Simulation summary

compound  space group  system  experimental value  theory  remark  electron work function [eV]
NbSSe  -  sheet  -  DFT (PBEsol)  doubtful  5.9
TiSi  -  (100) film, about 7 Å thick, with Hf for the outermost Ti  -  DFT (r2SCAN)  -  3.6
LuSc2N3  P-3m1  (10-10) surface, thickness t = 5.6 Å  -  DFT (PBEsol)  -  3.9
NiAgIn4  I422  (100) surface, thickness t = 10.0 Å  -  DFT (PBEsol)  -  3.9
Ni3Sn4  C2/m  (001) surface, thickness t = 5.0 Å  -  DFT (PBEsol)  -  4.4
MoP2  C2/m  (100) surface, thickness t = 11.1 Å  -  DFT (PBE)  -  4.6
WN  P63mc  (10-10) surface, 9.9 Å film  WN (phase not stated): work function 5 eV  DFT (PBE)  -  4.9
CuO  P42/mmc  (101) surface, 7.6 Å film  CuO (C2/c): work function 5.34 eV (photoelectric threshold of semiconductor, surface possibly not fully clean)  DFT (r2SCAN)  -  5.4
Ta3Te5S  -  sheet  -  DFT (PBE)  doubtful  4.4
hcp Ag  P63/mmc  (10-10) surface, 12.3 Å film  Ag (Fm-3m): work function 4.6 eV (approximate)  revPBE  -  4.2
ordered Hf0.5Ti1.5N  Amm2  (010) surface, thickness t = 13.9 Å  -  DFT (PBEsol)  -  3.6
PdNi  R-3m  (10-10) surface, 3.8 Å film  -  DFT (PBEsol)  -  5.0
Rh  -  (111) surface, thickness t = 10.9 Å  work function 5.46 eV (single crystal, (111) face, recommended value from a review of measurements)  DFT (PBEsol)  -  5.3
Cu3Ni  Pm-3m  (111) surface, 4.1 Å film  -  r²SCAN+rVV10  -  5.0
MoMn  Cmmm  (010) surface, thickness t = 12.7 Å  -  DFT (PBE)  -  4.2
Y2Sc2InN5  C2/m  (100) surface, thickness t = 4.8 Å  -  DFT (r2SCAN)  -  3.8